1. YPbPI2 (P-6m2): LDA calculated smallest direct gap 0.933 eV
2. CdSrF2I2 (R-3m): PBEsol calculated smallest direct gap 2.547 eV
3. CsNaPb2I6 (P4/mmm): LDA calculated smallest direct gap 1.140 eV
4. CuPt-ordered GaP0.5As0.5 (R3m), cell parameters taken from Al2PAs: SCAN calculated smallest direct gap 1.139 eV; vs measured: GaP0.5As0.5 (alloy, F-43m): smallest direct gap = 2.04 eV (polycrystal, 1e+17 carriers per cm³, 300 K, electroreflectance)
5. SiGeO4 (Cmmm): PBE calculated smallest direct gap 3.091 eV
6. ZnAl2O4, two-dimensional crystal: PBE calculated smallest direct gap 1.763 eV
7. Ta2O5 (Pbam), -3% equibiaxial strain in (001), other strain components zero: PBEsol calculated smallest direct gap 2.921 eV; vs measured: unstrained Ta2O5 (Amm2): band gap = 4.0 eV (powder, diffuse reflectance)
8. ordered SrZr0.5Hf0.5O3 (P4mm): PBEsol calculated smallest direct gap 3.751 eV
9. K2AgCl3 (P-3m1): GW (G₀W₀@PBE) calculated smallest direct gap 4.896 eV
10. ordered Si0.5Ge0.5 (Pmm2), (001) biaxial strain, ε = +0.8%: PBE calculated smallest direct gap 0.577 eV
11. ordered Sn0.5Ge0.5Si2N4 (Pm), -1.5% uniaxial deformation along [001]: HSE06@PBE calculated smallest direct gap 4.288 eV
12. CuPt-ordered Ga0.5Al0.5As: HSE06@PBE calculated smallest direct gap 1.375 eV
13. ordered CuGa0.5In0.5O2 (P-3m1): PBE calculated smallest direct gap 1.040 eV
14. SnHfO4 (Cmmm), cell parameters taken from SnGeO4: HSE03 calculated smallest direct gap 4.514 eV
15. ordered Ga0.5Al0.5N (P3m1), (0001) biaxial strain, ε = +0.75%: GW (G₀W₀@PBE) calculated smallest direct gap 3.796 eV
16. TiSiO4 (F-43m): HSE03 calculated smallest direct gap 5.762 eV
17. Na2BiSbO6 (R3), +1% biaxial strain in the (0001) plane, other dimensions held: SCAN calculated smallest direct gap 2.035 eV
18. Cs3Bi (Fm-3m), at 2 GPa: LDA calculated smallest direct gap 0.940 eV
19. RbInTe2 (I4/mcm): GW (G₀W₀@PBE) calculated smallest direct gap 2.281 eV
20. 2H-YCuO2 (P6_3/mmc), at p = 12 GPa: HSE06 calculated smallest direct gap 4.272 eV
21. Ga2Al4PAs5 (P3m1): HSE06 calculated smallest direct gap 1.905 eV
22. Ga2Ge4O11 (P-1): PBE0@PBE calculated smallest direct gap 4.626 eV
23. SnGe3Te4 (Cm): PBEsol calculated smallest direct gap 0.293 eV
24. Cu2O (Pn-3m), (111) biaxial strain, ε = +2%: PBE+D3(BJ) calculated smallest direct gap 0.446 eV; vs measured: unstrained Cu2O (cuprite, Pn-3m): band gap = 2.2 eV
25. La2ScGaO6 (P4/mmm): r2SCAN calculated smallest direct gap 3.363 eV
26. SnSiO4 (Cmmm), +2% biaxial strain in the (001) plane: GW (G₀W₀@PBEsol) calculated smallest direct gap 3.789 eV
27. RbCaBr2I (Pmma), -2.4% uniaxial strain along [001]: HSE06@PBE calculated smallest direct gap 4.510 eV
28. BNbO4 (I4_1/amd): r²SCAN+D3(BJ) calculated smallest direct gap 3.172 eV
29. Sr4As2O (I4/mmm): PBE calculated smallest direct gap 1.248 eV
30. SnS2, two-dimensional crystal, +4% uniaxial strain along the shortest lattice vector, other dimensions fixed: PBEsol0 calculated smallest direct gap 3.337 eV
31. quartz-type GaAsO4, +3% equibiaxial strain in (11-20), other strain components zero: PBE0@PBE calculated smallest direct gap 5.606 eV
32. Ga6AlP2As5 (Cm): revPBE+D3(BJ) calculated smallest direct gap 0.788 eV